bcc Ba
functional: optB88-vdW
c44: 10.77 GPa
Hill-averaged Poisson ratio: 0.230
vL (polycrystal): 2.140 km/s
transverse acoustic velocity vT in polycrystalline form: 1.268 km/s
Debye temperature ΘD from the average sound velocity: 106.8 K
observed: C44 9.5 GPa (300 K, inelastic neutron scattering), Poisson's ratio 0.276 (bcc (A2)), longitudinal speed of sound 2080 m/s (295 K), transverse speed of sound 1160 m/s (295 K), Debye temperature 110 K (bcc)

Ag2GeWSe6 (R3, rhombohedral)
functional: PET-OMat-S (machine-learned potential)
c44: 3.95 GPa

InCrO3 (R3c, rhombohedral)
functional: PET-OMat-S (machine-learned potential)
c44: 90.04 GPa

wurtzite CdTe, Cmc21 symmetry before relaxation
functional: Stillinger-Weber (force field)
c44: 14.13 GPa
energy relative to wurtzite: 0.00 meV per atom
Hill-averaged Poisson ratio: 0.269
vL (polycrystal): 2.894 km/s
transverse acoustic velocity vT in polycrystalline form: 1.628 km/s
Debye temperature ΘD from the average sound velocity: 165.8 K
observed: CdTe (F-43m): Poisson's ratio 0.4; CdTe (zincblende, F-43m): longitudinal speed of sound 3.4 km/s (300 K), transverse speed of sound 1.7 km/s (300 K), Debye temperature 160 K (calorimetric, low-temperature limit)

Co2Cu (P-3m1)
functional: EAM (force field)
c44: 51.01 GPa
Hill-averaged Poisson ratio: 0.322
vL (polycrystal): 5.124 km/s
transverse acoustic velocity vT in polycrystalline form: 2.624 km/s
Debye temperature ΘD from the average sound velocity: 389.4 K

TiNbSi2 (R-3m, rhombohedral)
functional: PET-MAD-S 1.6 (machine-learned potential)
c44: 108.3 GPa
Hill-averaged Poisson ratio: 0.323
vL (polycrystal): 6.405 km/s
transverse acoustic velocity vT in polycrystalline form: 3.273 km/s
Debye temperature ΘD from the average sound velocity: 429.3 K

CsCrS2 (R-3m, rhombohedral)
functional: r²SCAN
c44: 32.86 GPa
maximum spin magnetic moment on a single atom: 2.884 μB
Hill-averaged Poisson ratio: 0.238
vL (polycrystal): 4.866 km/s
transverse acoustic velocity vT in polycrystalline form: 2.852 km/s
Debye temperature ΘD from the average sound velocity: 330.4 K

ScRuB (P-62m)
functional: PET-MAD-S 1.6 (machine-learned potential)
c44: 115.1 GPa
Hill-averaged Poisson ratio: 0.273
vL (polycrystal): 6.787 km/s
transverse acoustic velocity vT in polycrystalline form: 3.793 km/s
Debye temperature ΘD from the average sound velocity: 534.9 K

SnSi7 (P-4m2), on the lattice of GeSi7
functional: PET-OMat-S (machine-learned potential)
c44: 59.66 GPa
Hill-averaged Poisson ratio: 0.288
vL (polycrystal): 7.240 km/s
transverse acoustic velocity vT in polycrystalline form: 3.952 km/s
Debye temperature ΘD from the average sound velocity: 477.4 K

fcc Au
functional: revTPSS
c44: 45.27 GPa
observed: C44 42 GPa (cubic, single crystal, 296.5 K)

AuInSn (F-43m, cubic)
functional: GGA-PBEsol
c44: 15.99 GPa
Hill-averaged Poisson ratio: 0.395
vL (polycrystal): 3.133 km/s
transverse acoustic velocity vT in polycrystalline form: 1.304 km/s
Debye temperature ΘD from the average sound velocity: 152.4 K

PbSnS2 (R-3m, rhombohedral)
functional: GGA-PBE
c44: 42.63 GPa
Hill-averaged Poisson ratio: 0.248
vL (polycrystal): 3.873 km/s
transverse acoustic velocity vT in polycrystalline form: 2.242 km/s
Debye temperature ΘD from the average sound velocity: 248.8 K